{"compound": "IrCuAl", "space_group": "#216", "method": "DFT-PBEsol", "remark": "without LO-TO splitting", "highest zone-center phonon [cm⁻¹]": 279}
{"compound": "AlB2-type yttrium disilicide", "method": "DFT (LDA)", "remark": "without LO-TO splitting", "highest zone-center phonon [cm⁻¹]": 428}
{"compound": "Hf2TaNbC4", "space_group": "#123", "method": "DFT (r2SCAN)", "remark": "without LO-TO splitting", "highest zone-center phonon [cm⁻¹]": 657}
{"compound": "B2 ruthenium aluminide", "method": "DFT-PBE", "remark": "without LO-TO splitting", "highest zone-center phonon [cm⁻¹]": 309}
{"compound": "L12 TiZn3", "space_group": "#221", "method": "DFT-PBEsol", "remark": "without LO-TO splitting", "highest zone-center phonon [cm⁻¹]": 265}
{"compound": "AlB2-type ZrB2", "space_group": "P6/mmm", "system": "-2.4% biaxial strain in the (11-20) plane, other dimensions held", "method": "PET-OMat-S (machine-learned potential)", "remark": "without LO-TO splitting", "highest zone-center phonon [cm⁻¹]": 821}
{"compound": "InGaO3 II", "system": "+0.8% uniaxial strain along [0001]", "method": "PET-OMat-S (machine-learned potential)", "remark": "without LO-TO splitting", "highest zone-center phonon [cm⁻¹]": 616}
{"compound": "fluorite calcium fluoride", "method": "PBEsol+D3", "remark": "without LO-TO splitting", "highest zone-center phonon [cm⁻¹]": 328, "experiment": "highest zone-centre phonon = 323 cm⁻¹ (fluorite, single crystal, 300 K, Raman spectroscopy)"}
{"compound": "B2PSb", "space_group": "#115", "system": "at 4 GPa", "method": "DFT-PBEsol", "remark": "without LO-TO splitting", "highest zone-center phonon [cm⁻¹]": 723}
{"compound": "TiVC2", "space_group": "#115", "method": "DFT-PBEsol", "remark": "without LO-TO splitting", "highest zone-center phonon [cm⁻¹]": 706}
{"compound": "half-Heusler ScNiSb", "space_group": "#216", "method": "PET-OMAD-S (machine-learned potential)", "remark": "without LO-TO splitting", "highest zone-center phonon [cm⁻¹]": 245}
{"compound": "B1 hafnium nitride", "system": "+1.6% uniaxial strain along [110], other dimensions held", "method": "PET-OMat-S (machine-learned potential)", "remark": "without LO-TO splitting", "highest zone-center phonon [cm⁻¹]": 473}